Relaxed structures from a DFT study of Ca on Si's site in Si2ON2 (Cmc21)

They can include metastable forms and reference structures, such as a clean host or a free molecule. Learned potentials proposed many of the starting structures, and made any amorphous part.

A periodic cell (CaN32O16Si31, charge +4), relaxed in r2SCAN with forces of up to 0.28 eV/Å left:
80
Lattice="8.8846 -5.5009 0 -8.8846 -5.5009 0 0 -5.5009 -9.712" pbc="T T T"
Si -1.519 -10.163 -9.683
Si 7.233 -10.225 -9.665
Si -2.802 -7.473 -9.697
Ca -0.024 -13.277 -9.622
Si -2.879 -12.872 -9.636
O -0.121 -15.366 -9.498
O 4.491 -12.692 -9.479
O -4.479 -12.526 -9.506
O 0.081 -9.964 -9.429
N -6.272 -9.146 -9.178
N 1.94 -11.871 -9.023
N 2.681 -9.144 -9.024
N -2.542 -14.391 -8.908
N -1.912 -11.679 -8.909
N 6.833 -11.693 -8.896
N -2.419 -8.95 -8.912
Si 1.605 -11.907 -7.297
Si -5.991 -9.204 -7.346
Si 2.933 -9.203 -7.301
Si -2.848 -9.11 -7.255
Si -1.646 -6.363 -7.27
O 0.012 -12.261 -7.201
Si -1.581 -11.823 -7.204
Si 6.046 -9.093 -7.22
O -0.041 -6.827 -7.207
O -4.433 -9.508 -7.133
O 4.481 -9.454 -6.951
Si 1.458 -6.469 -6.986
N -6.975 -10.407 -6.606
N -6.389 -7.682 -6.578
N 2.528 -7.669 -6.569
N -2.48 -13.078 -6.479
N 1.947 -10.406 -6.537
N -1.93 -10.327 -6.461
N 6.997 -10.345 -6.506
N -2.526 -7.606 -6.473
Si 2.937 -7.51 -4.868
Si -6.016 -7.433 -4.871
Si 1.575 -4.713 -4.9
Si -1.602 -10.161 -4.777
Si 1.536 -10.228 -4.842
Si -2.905 -7.43 -4.812
Si 6.056 -7.436 -4.804
Si -1.55 -4.695 -4.835
O -0.013 -9.81 -4.581
O -4.473 -7.059 -4.59
O 4.465 -7.136 -4.564
O 0.036 -4.38 -4.59
N -6.315 -9.011 -4.18
N 1.913 -6.269 -4.207
N -1.926 -11.687 -4.053
N 2.532 -9.014 -4.108
N 6.442 -8.949 -4.08
N -1.927 -6.211 -4.074
N 1.919 -11.717 -4.019
N -2.614 -8.953 -4.006
Si 3.013 -9.081 -2.473
Si 1.569 -6.402 -2.531
Si 2.707 -3.616 -2.518
Si -1.563 -6.33 -2.418
Si 7.276 -6.281 -2.376
Si -2.759 -3.587 -2.411
Si -2.921 -9.043 -2.32
Si -7.333 -6.324 -2.306
O 4.543 -9.403 -2.158
O -0.016 -11.831 -2.062
O 0.019 -6.754 -2.132
O -4.603 -9.047 -1.778
N 2.508 -7.613 -1.745
N 1.949 -4.922 -1.742
N -2.193 -10.367 -1.595
N -6.578 -7.68 -1.649
N -2.416 -7.568 -1.572
N 6.488 -7.607 -1.637
N -1.857 -4.832 -1.644
N 2.246 -10.338 -1.421
Si 3.394 -2.576 -0.422
Si 2.988 -7.486 -0.123
N -6.621 -4.767 -0.11
Si 1.616 -4.801 -0.045

A periodic cell (CaN32O16Si31, charge -1, atomic moments summing to 0.7 μB), relaxed in r2SCAN with forces of up to 0.30 eV/Å left:
80
Lattice="8.8846 -5.5009 0 -8.8846 -5.5009 0 0 -5.5009 -9.712" pbc="T T T"
Si -3.049 -12.851 -9.691
O 4.52 -12.445 -9.657
Si -1.554 -10.181 -9.673
Si -2.816 -7.398 -9.699
Si 7.047 -10.053 -9.554
O -4.596 -12.417 -9.54
O 0.034 -9.926 -9.43
N 1.974 -11.764 -8.989
N 2.573 -9.034 -8.994
N -6.062 -8.921 -8.956
N 1.696 -6.389 -9.015
O -0.567 -14.846 -8.906
N -2.016 -11.681 -8.929
N 6.906 -11.642 -8.899
N -2.465 -8.91 -8.923
N 5.912 -8.908 -8.932
Si 1.53 -6.345 -7.365
Si 1.592 -11.913 -7.319
Si -1.555 -11.839 -7.275
Si -5.909 -9.135 -7.333
Si 2.817 -9.11 -7.296
Si -2.819 -9.073 -7.237
Si 5.883 -9.037 -7.207
Si -1.587 -6.273 -7.239
O 0.007 -12.217 -7.079
O -4.354 -9.451 -6.896
O -0.035 -6.568 -6.915
O 4.353 -9.395 -6.83
N 2.536 -13.131 -6.555
N -6.869 -10.37 -6.581
N 1.903 -10.379 -6.578
N 2.444 -7.595 -6.571
N -2.509 -13.038 -6.498
N -1.849 -10.305 -6.506
N 6.842 -10.285 -6.492
N -2.481 -7.551 -6.495
Si 1.622 -10.229 -4.888
Si -5.985 -7.524 -4.903
Si 2.897 -7.45 -4.93
Si 1.604 -4.747 -4.923
Si -1.557 -4.647 -4.857
Si -1.504 -10.14 -4.827
Si -2.85 -7.405 -4.828
Si 6.048 -7.369 -4.818
O 0.034 -4.389 -4.676
O 0.071 -9.842 -4.558
O -4.435 -7.147 -4.579
O 4.461 -7.069 -4.625
N 1.901 -11.81 -4.219
N 2.632 -8.993 -4.213
N -6.35 -9.028 -4.138
N -2.417 -8.893 -4.058
N 6.504 -8.861 -4.075
N 1.937 -6.257 -4.134
N -1.969 -6.136 -4.067
N -1.924 -11.623 -4.041
Si 3.04 -9.1 -2.54
Si -7.231 -6.439 -2.521
Si 1.574 -6.425 -2.459
Si 2.879 -3.682 -2.46
Si -2.861 -9.053 -2.4
Si -1.577 -6.33 -2.4
Si 7.374 -6.247 -2.365
Si -2.712 -3.519 -2.408
O 0.07 -12.008 -2.155
O -4.419 -9.47 -2.225
O 4.603 -9.271 -2.201
O -0.012 -6.741 -2.204
N 2.262 -10.474 -2.066
N -6.427 -7.707 -1.714
N 2.482 -7.677 -1.7
N 1.955 -4.921 -1.698
N -1.924 -10.254 -1.576
N -2.562 -7.529 -1.636
N 6.557 -7.547 -1.623
N -1.867 -4.805 -1.645
Ca 1.099 -9.897 -0.295
Si 2.979 -7.471 -0.021
Si 1.611 -4.755 -0.013
Si 2.747 -1.95 -0.018

A periodic cell (CaN32O16Si31, charge +1, net moment 3 μB), relaxed in DD-RSH-CAM:
80
Lattice="8.8846 -5.5009 0 -8.8846 -5.5009 0 0 -5.5009 -9.712" pbc="T T T"
Si -2.898 -12.928 -9.662
Si 2.922 -12.937 -9.705
Si -1.547 -10.199 -9.655
Si 1.597 -10.226 -9.678
Si -2.819 -7.439 -9.677
O -4.462 -12.554 -9.575
O 4.486 -12.644 -9.591
Si 7.223 -10.138 -9.592
O -0.2 -15.13 -9.456
O 0.031 -9.946 -9.457
N 1.912 -6.323 -8.952
N -1.97 -11.694 -8.905
N 1.976 -11.738 -8.933
N 6.878 -11.669 -8.892
N -6.133 -8.966 -8.94
N 2.525 -8.989 -8.932
N -2.431 -8.932 -8.904
N 6.185 -8.942 -8.9
Si 1.577 -11.866 -7.256
Si 1.563 -6.316 -7.278
Si -1.559 -11.845 -7.242
Si -5.949 -9.095 -7.239
Si -2.81 -9.073 -7.235
Si 2.841 -9.085 -7.238
Si 5.949 -9.067 -7.219
Si -1.577 -6.302 -7.249
O -0.004 -6.568 -7.05
O 0.009 -12.143 -7.047
O -4.38 -9.359 -7.007
O 4.394 -9.344 -6.913
N -2.477 -13.074 -6.479
N 2.484 -13.107 -6.496
N 1.935 -10.351 -6.501
N -6.861 -10.347 -6.52
N -1.905 -10.327 -6.477
N 6.88 -10.318 -6.484
N -2.433 -7.578 -6.472
N 2.431 -7.59 -6.492
Si 2.893 -7.442 -4.864
Si 1.595 -4.702 -4.866
Si -1.548 -10.184 -4.811
Si 1.597 -10.215 -4.827
Si -6 -7.466 -4.844
Si -2.855 -7.43 -4.825
Si 6.04 -7.425 -4.817
Si -1.561 -4.676 -4.842
O -4.431 -7.191 -4.609
O 4.46 -7.181 -4.606
O 0.023 -4.461 -4.648
O 0.03 -9.892 -4.486
N 1.96 -11.733 -4.098
N -6.41 -8.958 -4.082
N 2.518 -8.944 -4.093
N 6.49 -8.906 -4.051
N -1.984 -6.162 -4.052
N 2.01 -6.189 -4.085
N -1.969 -11.664 -4.046
N -2.426 -8.915 -4.041
Si 3.029 -9.061 -2.464
Si -2.897 -9.081 -2.401
Si -7.294 -6.404 -2.426
Si -1.58 -6.309 -2.405
Si 1.619 -6.316 -2.441
Si 7.317 -6.304 -2.384
Si -2.752 -3.554 -2.391
Si 2.857 -3.607 -2.426
O 0.015 -12.008 -2.196
O -4.455 -9.343 -2.195
O 4.558 -9.302 -2.176
O 0.024 -6.672 -2.238
N 2.056 -10.344 -1.926
Ca 0.154 -8.947 -1.692
N 2.43 -7.632 -1.655
N -1.98 -10.307 -1.625
N -6.443 -7.644 -1.649
N -2.387 -7.614 -1.608
N 6.512 -7.584 -1.611
N 1.985 -4.864 -1.639
N -1.91 -4.834 -1.619
Si 2.89 -1.991 0
